Computed values

| compound | space group | system | functional | remark | result | experiment |
|---|---|---|---|---|---|---|
| half-Heusler MnCoTe | - | - | PET-OMat-S (machine-learned potential) | - | softest optical mode frequency at q = 0 (negative if unstable) 177.2 1/cm | - |
| IrNi | R-3m, #166 | - | DFT-HSE06 | - | average DOS within approximately ±0.2 eV of the Fermi level 0.803 states/eV per atom; average band velocity magnitude at EF 6.113 10⁵ m/s | - |
| MoRu | Pmma | - | DFT-r2SCAN | - | average DOS within approximately ±0.2 eV of the Fermi level 1.164 states/eV per atom | - |
| MnPd2In | Fm-3m | -1.5% biaxial strain in the (001) plane | DFT-PBEsol | without LO-TO splitting | highest Γ-point phonon frequency 191 1/cm | - |
| BaMnGe | P4/nmm, #129 | at 3 GPa | DFT-PBEsol | without LO-TO splitting | highest Γ-point phonon frequency 271 1/cm | - |
| Ga3BP3Sb | Amm2, #38 | on the lattice of Al3BP3Sb | DFT-PBEsol | doubtful | static dielectric constant ε0 14 | - |
| TiNi3Pt | Cm, #8 | - | r²SCAN+rVV10 | - | average DOS within approximately ±0.4 eV of the Fermi level 1.189 states/eV per atom; mixing enthalpy with respect to I4/m TiNi4 and I4/m TiPt4 -49.09 meV/atom | - |
| Ca6Mg2O | Fm-3m, #225 | - | DFT-HSE06 | - | calculated E_gap 0.0 eV | - |
| L12 Fe3Ga | Pm-3m | -2% biaxial strain in the (001) plane | LAK | - | V/N 13 Å³ per atom | unstrained Fe3Ga (Pm-3m): volume = 12.67 Å³/atom (diffraction) |
| quartz-type germanium(IV) oxide | - | +1.5% biaxial strain in the (0001) plane | DFT (LDA) | - | strain energy 1.387 meV/atom; ⟨σ∥⟩ (tension positive) 1.137 GPa | - |
| Mg2ZnC3N6 | C2/m | - | DFT-r2SCAN | - | minimum first-shell coordination distance d_min of N 1.224 Å; maximum first-shell N–neighbour separation r_max 1.224 Å | - |
| LaHg3Si | Fmm2, #42 | - | DFT-r2SCAN | - | average DOS within approximately ±0.4 eV of the Fermi level 0.331 states/eV per atom; highest zone-center phonon frequency of the computed cell 311.6 1/cm | - |
| B3AlN3As | Cm, #8 | - | RPA@r²SCAN | - | formation energy -0.6 eV atom⁻¹ | - |
| rock-salt burnt lime | - | +5.4% shear strain between [110] and [001] | PBEsol+D3(BJ) | - | calculated minimum direct band gap 3.776 eV | unstrained CaO (NaCl type, Fm-3m): smallest direct gap = 6.88 eV (single crystal, 2 K, direct gap at X point) |
| TaW5 | Cmmm, #65 | -3.6% uniaxial strain along [001] | DFT-HSE06 | - | calculated E_gap 0.0 eV | - |
| AgGaSTe | I212121, #24 | - | r²SCAN-L | doubtful | reciprocal of the direction-averaged inverse hole effective mass 0.633 m₀ | - |
| Ga2Al3Sb5 | C2 | - | PET-OMAD-S (machine-learned potential) | - | V/N 29 Å³ per atom | - |
| HfAgZn2 | F-43m, #216 | - | rSCAN | - | V/N 16 Å³ per atom | - |
| cadmium diarsenide | I4122, #98 | -3% biaxial strain in the (110) plane | DFT-PBEsol | - | V/N 24 Å³ per atom | - |
| Ra3SrTe4 | Cmmm | - | DFT-r2SCAN | - | crystallographic density Dx 5.837 g/cm3; mean NN distance 3.519 Å; a 10.09 Å; b lattice parameter 14.27 Å; lattice parameter c 5.043 Å; average Te-site bond length (6 nearest neighbors) 3.568 Å | - |
| MgLaCu2 | R-3m, #166 | - | r²SCAN+SOC | - | formation energy -0.2 eV atom⁻¹ | - |
| CuAlCOCl4 | P-1, #2 | +1% uniaxial strain along [100], other dimensions held | rVV10 | without LO-TO splitting | highest Γ-point phonon frequency 2078 1/cm | - |
| Cs2CaI2Cl2 | I4/mmm, #139 | - | vdW-DF3-opt2 | - | C33 36.01 GPa; C44 2.91 GPa; highest zone-center phonon frequency of the computed cell 248.9 1/cm; Poisson's ratio (Hill) 0.335; longitudinal sound velocity vl (polycrystalline) 2.597 km/s; polycrystalline shear wave velocity 1.293 km/s | - |
| HfZrSe2Te2 | P-3m1, #164 | -1% biaxial strain in the (0001) plane | r²SCAN+D3(BJ) | - | calculated E_gap 0.0 eV | - |
| CaMgS2 | Cmcm, #63 | - | PET-OMat-S (machine-learned potential) | - | softest optical mode frequency at q = 0 (negative if unstable) -33.00 1/cm | - |
| body-centered tetragonal indium metal | - | +0.8% uniaxial strain along [110] | HISS | - | average DOS within approximately ±0.2 eV of the Fermi level 0.357 states/eV per atom; average band velocity magnitude at EF 18.71 10⁵ m/s | - |
| Sr2ScO4 | I4/mmm | - | DFT (LDA) | - | V/N 14 Å³ per atom | - |
| Al3AsSb2 | P3m1 | - | DFT-r2SCAN | - | calculated minimum direct band gap 0.827 eV | - |
| MgTaIr2 | I4/mmm, #139 | - | OFR2 | - | average DOS within approximately ±0.2 eV of the Fermi level 0.237 states/eV per atom; average band velocity magnitude at EF 7.583 10⁵ m/s | - |
| HfWN2 | P-6m2 | - | DFT-PBEsol | - | V/N 12 Å³ per atom | - |
| GaAlN2 | R3m, #160 | at 2 GPa | DFT (LDA) | - | calculated minimum direct band gap 3.046 eV | - |
| Ba3Ti2O7 | Fmm2, #42 | at 7.5 GPa | B1WC | - | calculated minimum direct band gap 3.322 eV | - |